{"compound": "tetragonal scheelite BiVO4", "method": "PBE+D3", "cell volume per atom [Å3/atom]": 13, "lab value": "BiVO4 (Pbcn): volume 13.51 Å³/atom (diffraction)"}
{"compound": "alpha-K2Hg3Sn2S8", "method": "BEEF-vdW", "cell volume per atom [Å3/atom]": 30, "lab value": "volume 27.20 Å³/atom (293 K, diffraction)"}
{"compound": "B19 TiPt", "space_group": "Pmma", "method": "B3LYP", "cell volume per atom [Å3/atom]": 16, "lab value": "TiPt (Pm-3m): volume 16.26 Å³/atom (diffraction)"}
{"compound": "cubic SrF2", "space_group": "#225", "method": "PBE+D3", "cell volume per atom [Å3/atom]": 16, "lab value": "volume 16.26 Å³/atom (diffraction)"}